When SnSc2BaO6 (R32) is calculated with MACE-MPA-0+D3(BJ) (machine-learned potential), the heat of formation is -2.9 eV per atom.
We ran PBEsol on Al2Cu9Ru (P-3m1) and found that its N(E) within ~0.4 eV of EF is 0.476 states/eV per atom.
We ran RPBE+D4 on zinc-blende GaN (F-43m) and found that its average volume per atom is 11 A^3/atom. Experimentally, GaN (P63mc) has a volume of 11.52 Å³/atom (diffraction).
We ran PBEsol on zinc-blende HfC (+1.2% uniaxial strain parallel to [111]) and found that its computed smallest valence-to-conduction band gap at the same k-point is 0.189 eV.